Simulation summary

ZrCuCsS₃ in Cmcm was studied in PBEsol, where its calculated energy band gap equals 0.56 eV. In experiments on it, the band gap is 1.42 eV (diffuse reflectance).
Within r²SCANh, chalcopyrite silver indium telluride (on the r2SCAN+rVV10 structure) is found to have a calculated energy band gap of 1.07 eV. Experimentally, it has a band gap of 0.95 eV (chalcopyrite, thermal gap at 0 K).